| compound | symmetry | case | theory | calculated bandgap [eV] | experiment |
|---|---|---|---|---|---|
| cubic Co3VSe4 | P-43m | - | DFT (PBEsol) | 0.00 | - |
| tetragonal CdMgGe2P4 | I-4 | - | AM05 | 1.29 | - |
| tetragonal ZnMg2Se2Te | I-4m2 | in the Cd2ZnSe2Te lattice | HSE06 hybrid DFT | 2.30 | - |
| orthorhombic VLiMgO4 | Cmcm | under 5 GPa | M08-HX | 8.68 | VLiMgO4 (Cmcm) at ambient pressure: band gap = 3.43 eV (powder, UV-Vis diffuse reflectance) |
| tetragonal BaO2 | I4/mmm | +1.5% uniaxial strain along [110] | HSE06 hybrid DFT | 3.76 | - |
| monoclinic MgSr5SeS5 | Cm | - | HSE06 hybrid DFT | 3.42 | - |
| tetragonal Zn4MgSSe4 | I-4m2 | uniaxial strain ε = +1% along [001] | optB88-vdW | 1.43 | - |
| orthorhombic AgPd2Sr2 | Immm | sheared by +2.25% between the [010] and [100] axes | TM | 0.00 | - |
| monoclinic MgGe2HgTe4 | P2/m | in the MgSn2HgTe4 lattice | DFT (PBEsol) | 0.00 | - |
| Br3F | Cmc21 | - | HSE06+D3 | 3.02 | - |
| rhombohedral Ni4CaO8 | R-3m | uniaxial strain ε = -1% along [0001] | HSE06 hybrid DFT | 1.62 | - |
| Zr2Pt2PbSi | R3m | - | HSE06 hybrid DFT | 1.24 | - |
| GeTiO4 | Cc | on the lattice of GeSiO4 | r2SCAN meta-GGA | 4.70 | - |
| tetragonal Al3Fe2Mn | P4/mmm | under 12 GPa | DFT (PBEsol) | 0.00 | - |
| cinnabar (mercury sulfide) | - | - | GW (G0W0 from HSE06) | 2.63 | band gap = 2.0 eV (hexagonal, 300 K) |
| monoclinic Rb2K2NaF5 | C2/m | - | DSH | 12.11 | - |
| tetragonal AlCu2BSe4 | I-4 | - | PBEsol+D3(BJ) | 1.30 | - |
| trigonal AlIn2P3 | P-3m1 | -3% biaxial strain in (0001), no Poisson relaxation | r2SCAN meta-GGA | 0.00 | - |
| antiperovskite InCo3N | - | - | HSE12s | 0.00 | - |
| tetragonal PdRhTa2 | P4/mmm | - | HSE06 hybrid DFT | 0.00 | - |
| rhombohedral B4PAsSb2 | R3m | [11-20] axis strained by +1%, remaining dimensions unchanged | DSH | 1.02 | - |
| rhombohedral ReCaF6 | R-3 | +1% (11-20) biaxial strain | HSEsol | 3.85 | - |
| SrGaTaSe5 | C2/c | - | DFT-LDA | 0.00 | - |
| trigonal TiTlCsF6 | P312 | in the CsTlZrF6 lattice | r2SCAN meta-GGA | 4.61 | - |